DFT results

Task: estimate the DFT (PBEsol) result for Pd2SnPtTe4 (No. 2) ((2+2) SL).
Answer: computed band gap 0.00 eV

Q: What does HSE06 hybrid DFT give for MnSSe (No. 10)?
A: The computed band gap is 0.00 eV.

Q: What does GW (G₀W₀@PBE) give for In3AlAs4 (No. 8)?
A: The computed band gap is 0.76 eV.

Q: What does PBE+D3(BJ) give for MgCdGe2As4 (No. 82) ((1+1) SL)?
A: The computed band gap is 0.19 eV.

Task: estimate the DFT (PBEsol) result for IrPt (No. 187) ((3+3) SL).
Answer: computed band gap 0.00 eV

Task: estimate the DFT (PBE) result for rutile (titanium(IV) oxide).
Answer: computed band gap 1.91 eV
In the lab, it shows a band gap of 3.0 eV (rutile).

Q: What does PBEsol0 give for ZB gallium monoarsenide?
A: The computed band gap is 1.35 eV.
Experiment gives it a band gap of 1.4 eV (zincblende).

Q: What does DFT-LDA give for bismuth scandium oxide (BiScO3) (No. 161)?
A: The computed band gap is 2.96 eV.

Task: estimate the HSE06@PBE result for lead(II) zirconate (PbZrO3) (No. 99).
Answer: computed band gap 3.18 eV

Task: estimate the WC result for platinum (Pt) (No. 225).
Answer: computed band gap 0.00 eV
In the lab, it shows a band gap of 0 eV (a metal, no gap).

Task: estimate the SCAN result for ZnCdHg4S2Te4 (No. 156) ((1+1) SL).
Answer: computed band gap 0.00 eV

Q: What does LAK give for TiHfS4 (Cmmm)?
A: The computed band gap is 0.33 eV.

Task: estimate the DFT-LDA result for a 2D slab of stannic sulfide (SnS2) (double layer, interlayer rotation 180°, S–S eclipsed across the interface).
Answer: computed band gap 1.26 eV

Q: What does r2SCAN meta-GGA give for a 2D slab of diantimony tritelluride (Sb2Te3) (parallel bilayer, Te-on-Te stacking)?
A: The computed band gap is 0.75 eV.

Q: What does DFT (PBEsol) give for FeCoNi (No. 107)?
A: The computed band gap is 0.00 eV.

Q: What does DFT (PBE) give for Ti2Mo2CN3 (No. 156)?
A: The computed band gap is 0.00 eV.

Q: What does HSE06@PBE give for SiGeO4 (P-421m) (2 + 2 superlattice)?
A: The computed band gap is 4.55 eV.

Q: What does DFT (PBE) give for stannite-type copper manganese tin sulfide?
A: The computed band gap is 0.00 eV.
In the lab, it shows a band gap of 1.59 eV (stannite, direct).

Q: What does DFT-LDA give for Ni4GeSi3 (No. 6)?
A: The computed band gap is 0.00 eV.

Q: What does DFT (PBE) give for MoWN2 (No. 164) ((1+1) SL)?
A: The computed band gap is 0.00 eV.

Q: What does DFT (PBE) give for Pd2SiGe (P21/c) (2 + 2 superlattice)?
A: The computed band gap is 0.00 eV.

Q: What does PBE0@PBE give for AlInGa4P6 (No. 156) ((1+1) SL)?
A: The computed band gap is 2.55 eV.

Task: estimate the GW (G₀W₀@PBE) result for Sn2Ge2SSe3 (Pm) (2 + 2 superlattice).
Answer: computed band gap 0.80 eV

Q: What does LAK give for PbGeSn2S2Se2 (No. 123) ((1+1) SL)?
A: The computed band gap is 0.00 eV.

Task: estimate the MS2 result for Ru4Zn2SnGe (No. 123) ((1+1) SL).
Answer: computed band gap 0.00 eV

Q: What does PBE+D3(BJ) give for MoSTe (No. 160)?
A: The computed band gap is 0.36 eV.

Task: estimate the DFT (PBEsol) result for LiGaSeS (No. 13) ((2+2) SL).
Answer: computed band gap 0.90 eV

Task: estimate the HSE06 hybrid DFT result for Mg3AsP (No. 67) ((1+1) SL).
Answer: computed band gap 1.14 eV

Task: estimate the MS2 result for CoNiSi2Ge2 (No. 166) ((2+2) SL).
Answer: computed band gap 0.00 eV

Q: What does HSE06@PBE give for Li2MgGeO4 (C2/m)?
A: The computed band gap is 5.27 eV.
Experiment gives Li2MgGeO4 (orthorhombic Pmn2_1, Pmn21) a band gap of 5.47 eV (powder, 300 K, diffuse reflectance spectroscopy).

Q: What does HSE06+D3(BJ) give for Na6BiP (No. 164) ((2+2) SL)?
A: The computed band gap is 0.32 eV.

Task: estimate the HSE06 hybrid DFT result for a sheet of BiSbSTe2 (two layers, parallel, Te over Te).
Answer: computed band gap 0.85 eV